DFT results

## Cu3Ga3Te4Se2 (C2)
a photovoltaic cell's simulation (drift-diffusion, with HSE06's gap and AMSET on r²SCAN's bands) results
power conversion efficiency under lamp illumination: 11.9 %
fill factor under lamp illumination: 66 %
short-circuit current per unit incident power under lamp illumination: 450 mA/W
open-circuit voltage under lamp illumination: 0.40 V

## Cs2PaF7 (C2/c)
DFT-HSE06 results
calculated energy band gap: 6.3 eV

## Tl2WCl6 (I4/mmm)
DFT-r2SCAN results
crystal density: 5.47 g/cm^3
energy above the lowest-energy combination of other phases: -32 meV per atom
cohesive energy per atom: 3.38 eV/atom

## ScTi3N4 (C2/m)
DFT-r2SCAN results
crystal density: 5.11 g/cm^3
energy above the lowest-energy combination of other phases: 11 meV per atom
D(E_F): 0.39 per eV per atom

## thortveitite-type indium disilicate
the RPA on the volume (on r²SCAN's orbitals) results
RPA equilibrium volume: 11.98 Å³ per atom
experiment: volume 11.89 Å³/atom (300 K, diffraction)

## Ga2Al4O8(O2) (Pnnm)
DFT-HSE06 results
calculated energy band gap: 5.7 eV

## VCo (Pm-3m)
DFT-r2SCAN results
bulk modulus: 211 GPa

## Au7ZnAl2 (I4/mmm), (116) surface
DFT-r2SCAN results
work function φ: 4.8 eV

## YZnGa (P63/mmc)
the RPA on formation and cohesion (on r²SCAN's orbitals) results
cohesive energy in the random-phase approximation: 3.33 eV/atom
RPA-calculated E_form: -0.626 eV/atom

## CaFeO3 (Pnma), (100) surface
DFT-r2SCAN results
work function φ: 5.8 eV

## Fe3Pd4Cu (P4/mmm)
DFT-r2SCAN results
crystal density: 10.02 g/cm^3
energy above the lowest-energy combination of other phases: 21 meV per atom
cohesive energy per atom: 4.40 eV/atom
D(E_F): 0.59 per eV per atom

## Mg2Sn2As3P (C2)
r²SCAN+rVV10 results
crystal density: 4.21 g/cm^3
energy above the lowest-energy combination of other phases: 2 meV per atom
cohesive energy per atom: 3.31 eV/atom

## Cr23C6-type Sc2Ni21B6
DFT-r2SCAN results
net magnetic moment μ: 0.0 μB/atom

## BeAlH5 (P21)
DFT-r2SCAN results
crystal density: 1.10 g/cm^3
energy above the lowest-energy combination of other phases: 13 meV per atom
cohesive energy per atom: 2.79 eV/atom

## Ba3Sc2O5Te (P4/mmm)
DFT-r2SCAN results
formation energy: -3.2 eV/atom

## ZnAlSbTe (R3m)
DFT-r2SCAN results
net magnetic moment μ: 0.0 μB/atom

## filled skutterudite Co4SnSb12
DFT-r2SCAN results
formation energy: 0.0 eV/atom

## Fe3Ir8 (C2/m), (3 1 -2) surface
r²SCAN+rVV10 results
work function φ: 5.3 eV

## SrPd5 (P6/mmm)
DFT-r2SCAN results
modulus of rigidity: 49 GPa
elastic modulus: 130 GPa

## ThTe2Br2 (C2/m)
DFT-r2SCAN results
electronic dielectric permittivity ε_el (r2SCAN meta-GGA): 7.08

## calcium selenite (CaSeO3) (P21/c)
DFT-HSE06 results
calculated energy band gap: 5.8 eV

## Ta2WOs (Fm-3m)
DFT-r2SCAN results
crystal density: 18.73 g/cm^3
energy above the lowest-energy combination of other phases: -39 meV per atom
cohesive energy per atom: 8.35 eV/atom
D(E_F): 0.23 per eV per atom

## Rh2Sn (Pnma)
DFT-r2SCAN results
bulk modulus: 198 GPa

## NiSb3 (Im-3)
PBEsol+DMFT at 600 K with a fixed double counting results
relative DMFT spectral weight of the magnetic ions at the poorer gap edge (taken as 0 for no gap or a gap set by a wide band): 0.00 %